Ca3Ni8In4 (P63mc): calculated and measured properties

Volume: calculated: PBEsol 16.81 Å³/atom; r2SCAN+rVV10 16.91 Å³/atom; r²SCAN 17.14 Å³/atom | experiment: 17.55 Å³/atom (diffraction)